Simulation summary

* tetragonal KScNb2O6 (P4/mmm, tetragonal): DFT-PBEsol density of states within about 0.2 eV of the Fermi level 0.501 states/eV per atom
* orthorhombic Zn3GeTe (Pmmm, orthorhombic): PBE+SOC density of states within about 0.2 eV of the Fermi level 0.283 states/eV per atom
* orthorhombic ordered Zr0.25Hf0.75N (Cmmm, orthorhombic): PW91 density of states within about 0.2 eV of the Fermi level 0.307 states/eV per atom
* cubic FeRu (Pm-3m, cubic): DFT-PBEsol density of states within about 0.2 eV of the Fermi level 1.300 states/eV per atom, mean Fermi velocity 3.932 10⁵ m/s, spin polarisation near the Fermi level -22.12 %, shear modulus (Hill average) 104.3 GPa, Young's modulus (Hill average) 274.6 GPa, elastic constant C11 314.4 GPa
* CrSe (P63/mmc): BLYP density of states within about 0.2 eV of the Fermi level 1.384 states/eV per atom, mean Fermi velocity 2.322 10⁵ m/s, largest spin moment on one atom 3.350 μB [expt.: ordered moment = 2.9 μB (powder, for Cr, in the basal plane, neutron diffraction)]
* tetragonal GeGaSbSe4 (I-4m2, tetragonal): DFT (LDA) density of states within about 0.2 eV of the Fermi level 0.199 states/eV per atom
* CrMoC (I-4m2), on the lattice of WMoC: r2SCAN+rVV10 density of states within about 0.2 eV of the Fermi level 0.793 states/eV per atom
* W: revPBE density of states within about 0.2 eV of the Fermi level 0.443 states/eV per atom, mean Fermi velocity 7.919 10⁵ m/s, shear modulus (Hill average) 145.9 GPa, Young's modulus (Hill average) 377.6 GPa, elastic constant C11 514.0 GPa, elastic constant C12 201.1 GPa [expt.: shear modulus = 158 GPa, Young's modulus = 407 GPa (bcc, 293 K), C11 = 523.3 GPa (single crystal, 300 K, adiabatic), C12 = 198 GPa (cubic, single crystal, 293 K)]
* BaSrTiRuO6 (P4mm): vdW-DF2 density of states within about 0.2 eV of the Fermi level 0.393 states/eV per atom
* rock-salt TiC (Fm-3m, cubic): AM05 density of states within about 0.2 eV of the Fermi level 0.151 states/eV per atom, mean Fermi velocity 5.637 10⁵ m/s, shear modulus (Hill average) 188.6 GPa, Young's modulus (Hill average) 457.9 GPa, elastic constant C11 559.3 GPa, elastic constant C12 120.8 GPa [expt.: shear modulus = 186 GPa (single crystal, 298 K, carbon-deficient, C/Ti 0.91), Young's modulus = 448 GPa (cubic), C11 = 500 GPa, C12 = 113 GPa]
* TiSSe, two-dimensional (2D) nanosheet, uniaxial strain εyy = +2.4%, y in-plane and ⊥ shortest lattice vector: DFT (LDA) density of states within about 0.2 eV of the Fermi level 0.256 states/eV per atom
* orthorhombic AlNbZr2H6 (Amm2, orthorhombic), 1.5 GPa: DFT-PBE density of states within about 0.2 eV of the Fermi level 0.298 states/eV per atom
* monoclinic NbVGa6 (C2/m, monoclinic): WC density of states within about 0.2 eV of the Fermi level 0.226 states/eV per atom
* cubic CdSn3O4 (Pm-3m, cubic): DFT-PBE density of states within about 0.2 eV of the Fermi level 0.121 states/eV per atom
* trigonal ordered IrSe1.5Te0.5 (P3m1, trigonal): DFT (LDA) density of states within about 0.2 eV of the Fermi level 0.710 states/eV per atom
* orthorhombic NiAuSn8 (C222, orthorhombic), under biaxial strain of +2.4% in the (100) plane, other dimensions fixed: DFT-PBE density of states within about 0.2 eV of the Fermi level 0.416 states/eV per atom